Calculated properties

Compound & Space group & Functional & Formation energy [eV per atom] & observed \\
\hline
La$_3$Pt$_4$ & R$\bar{3}$ & r2SCAN & -1.23 & - \\
Cl$_7$F$_3$Sb$_2$ & C2 & r2SCAN+D4 & -1.37 & - \\
Cs3Tl7Bi4 & Immm & r2SCAN+rVV10 & -0.25 & - \\
GeMn$_5$ & Cmmm & r2SCAN & -0.09 & - \\
AgGeInSe$_4$ & I$\bar{4}$ & r2SCAN+rVV10 & -0.43 & - \\
Ba3CrO5 & I4/mcm & r2SCAN+U & -2.80 & - \\
HfTiO4 & P2/c & r2SCAN+U & -3.58 & HfTiO4 (orthorhombic alpha-PbO2 type, disordered, Pbcn): formation enthalpy = -2034 kJ/mol (powder, 298 K, oxide-melt solution calorimetry with tabulated oxide enthalpies) \\
O$_4$SeSr & P2$_1$/c & HSE06+D3 & -1.83 & formation enthalpy = -1143 kJ/mol (298 K) \\
P$_2$S$_6$SbTl & P2$_1$ & r2SCAN+rVV10 & -0.39 & - \\
CuGaSTe & Cc & r2SCANh & -0.54 & - \\
double perovskite AgAsCl$_6$Cs$_2$ & - & r2SCAN+rVV10 & -1.50 & - \\
NiPV & Pnma & r2SCAN & -0.83 & - \\
Hf$_2$Sn & P6$_3$/mmc & r2SCAN & -0.32 & - \\
CN$_5$O$_2$Rb & Cc & r2SCAN+rVV10 & -0.18 & - \\
Ag$_2$BeGeO$_4$ & I$\bar{4}$ & r2SCAN & -1.48 & - \\
GaNO$_2$Zn$_2$ & Cmc2$_1$ & r2SCANh & -1.32 & - \\
GaPd$_4$Sn & Pnma & r2SCAN & -0.57 & - \\
In$_5$O$_8$Zn & F$\bar{4}$3m & r2SCAN & -1.71 & - \\
Lu$_2$O$_6$W & P2$_1$2$_1$2$_1$ & r2SCAN & -3.26 & - \\
InSb2Te & P4/mmm & LDA & -0.11 & - \\
Zr2TiN2 & Immm & r2SCAN & -1.54 & - \\
GeV3O9 & Cc & r2SCAN+U & -2.19 & - \\
BCd$_2$CuO$_4$ & I$\bar{4}$2m & HSE06 & -1.30 & - \\
CuAuS3 & C2/c & r2SCAN & 0.01 & - \\
GeNi$_3$Y$_4$ & Pm & r2SCAN & -0.53 & - \\
CrGeSe$_3$ & R$\bar{3}$ & r2SCAN+rVV10 & -0.57 & - \\
DyHg$_6$ & P4/mmm & r2SCAN & -0.22 & - \\
AsO$_2$Tl & Pca2$_1$ & r2SCAN+rVV10 & -1.17 & - \\
La$_3$Sb$_5$Zr & P6$_3$/mcm & r2SCAN+rVV10 & -1.25 & - \\
BiPd$_5$Se$_2$ & I4/mmm & vdW-DF3-opt2 & -0.24 & - \\
Ba$_2$BrCuO$_2$ & R$\bar{3}$m & HSE06 & -2.17 & - \\
C$_2$CaN$_2$O$_2$ & R3c & r2SCAN+rVV10 & -1.40 & - \\